formula  symmetry  case  observed  method  remark  result
tetragonal HfTi6N7 (hafnium titanium nitride)  #139  -  -  PET-OMat-S (machine-learned potential)  -  lowest optical phonon at the zone centre (negative if imaginary) 84.77 cm⁻¹
monoclinic MnPTe3  #12  -  -  r2SCAN+rVV10  -  density of states within about 0.2 eV of the Fermi level 0.400 states/eV per atom; largest spin moment on one atom 3.324 μB
Cd5S4Se  I-4m2  -  -  PET-OMAD-S (machine-learned potential)  -  volume 25 Å³ per atom
CsSnI2Br perovskite  #123  P4/mmm order  -  SevenNet-0+D3(BJ) (machine-learned potential)  -  volume 44 Å³ per atom
α-PbO2-type TiO2  -  +2% uniaxial strain along [010]  unstrained TiO2 (anatase, I41/amd): hole mass = 0.8 m_e (298 K)  GFN1-xTB (tight binding)  -  hole mass (harmonic mean over directions) 1.105 m_e; energy relative to the unstrained cell 1.768 meV/atom; uniaxial stress, positive in tension 3.136 GPa
tetragonal SrPbTi2O6 (strontium lead titanium oxide)  #123  -  Pb0.5Sr0.5TiO3 (alloy): optical gap = 3.55 eV (film)  HSE06  -  calculated band gap 3.2 eV
tetragonal LaAuAl3 intermetallic  #107  -  -  PBEsol  without LO-TO splitting  top optical phonon 349 cm⁻¹
monoclinic BaNi2As2 (barium nickel arsenide)  #12  +2% biaxial strain in the (001) plane, other dimensions held  -  PBE  -  density of states within about 0.2 eV of the Fermi level 0.756 states/eV per atom; energy relative to the unstrained cell 7.067 meV/atom; mean in-plane stress, positive in tension 2.767 GPa
hexagonal Ta2MoN3 (tantalum molybdenum nitride)  #174  -  -  WC  -  calculated band gap 0.0 eV
β-InSe  P63/mmc  -  -  PET-OMat-S+D3(BJ) (machine-learned potential)  -  volume 30 Å³ per atom
orthorhombic Al3B3N4Sb2  #38  -  -  r2SCAN+D3(BJ)  doubtful  density of states within about 0.4 eV of the Fermi level 0.204 states/eV per atom
orthorhombic Li2PdS2 (lithium palladium sulfide)  #71  -  -  PBEsol  doubtful  hole mass (harmonic mean over directions) 1.208 m_e
TiWN  Cm  -2.25% biaxial strain in the (001) plane, other dimensions held  -  rev-vdW-DF2  -  calculated band gap 0.0 eV
tetragonal YNi2B2C  #139  -  -  PBEsol  -  volume 11 Å³ per atom
monoclinic Ta2Nb4C3 (tantalum niobium carbide)  #8  -  -  PBE  -  density of states within about 0.2 eV of the Fermi level 0.328 states/eV per atom; energy relative to the C2/m order with 50% unlike pairs -1.106 meV/atom
GaS  P63/mmc  started as NiAs type  -  PBE  doubtful: it includes the strain energy of another functional's geometry  energy relative to the P63/mmc structure 304.8 meV/atom
monoclinic HfPtS4 (hafnium platinum sulfide)  #10  -1.5% biaxial strain in the (100) plane  -  MS2  -  mean electron mass 0.44 electron masses
α-cristobalite SiO2  #92  -  volume = 14.40 Å³/atom (338 K, diffraction)  PBE+D3(BJ)  -  volume 13 Å³ per atom
hexagonal ordered In0.5Ga0.5S  #187  -  -  r2SCAN+D3(BJ)  -  calculated band gap 1.5 eV
hexagonal WReSe2Te2  #187  -  -  rev-vdW-DF2  -  energy of formation -0.1 eV per atom
hexagonal ordered W0.75Mo0.25Se2  #187  -1% biaxial strain in the (0001) plane  -  HSE06@PBE  -  calculated smallest direct gap 2.054 eV
trigonal CsAu3O2 (cesium gold oxide)  #164  -  -  PBE  -  calculated smallest direct gap 1.996 eV
B1 InP  -  -  -  AM05  -  density of states within about 0.2 eV of the Fermi level 0.558 states/eV per atom; mean Fermi velocity 7.206 10⁵ m/s
monoclinic LiSbS2  #15  +1.6% uniaxial strain along [010]  -  PBEsol  -  energy relative to the unstrained cell 0.780 meV/atom; uniaxial stress, positive in tension 0.933 GPa